VFeCoGe (F-43m), -2.25% uniaxial strain along [111] by LAK (remark: doubtful) → total magnetic moment per atom 0.5 Bohr magnetons per atom; vs experiment: unstrained VFeCoGe (alloy, Im-3m): saturation moment per atom = 0.4481 μB (100 K, magnetization isotherm to 3 T)
TiHf2NbO8 (Pmmm) by SCAN → total magnetic moment per atom 0.0 Bohr magnetons per atom
beryllium monoxide (F-43m) by DFT-PBEsol → volume 7 Å3/atom; vs experiment: BeO (P63mc): volume = 6.90 Å³/atom (diffraction)
TaGe (F-43m) by PET-OMat-S (machine-learned potential) (remark: without LO-TO splitting) → highest phonon wavenumber at q = 0 (without LO–TO splitting) 232 cm⁻¹
MgZnAl4O8 (Cm), -0.75% biaxial strain in the (001) plane by PBE+D3 (remark: doubtful) → directional harmonic mean hole mass ⟨1/mh*⟩⁻¹ 3.230 m₀
18R-zinc monosulfide (R3m), +1% uniaxial strain along [0001], other dimensions held by DFT-PBEsol → computed minimum direct band gap 2.042 eV; vs experiment: unstrained ZnS (β, zincblende, F-43m): band gap = 3.84 eV
PdNiGeSi (Pm) by DFT-r2SCAN → mean density of states in a window of roughly ±0.2 eV centred on EF 0.239 states/eV per atom
Mn3Ni3Sn2 (Amm2) by DFT-PBEsol → enthalpy of formation 0.0 eV atom⁻¹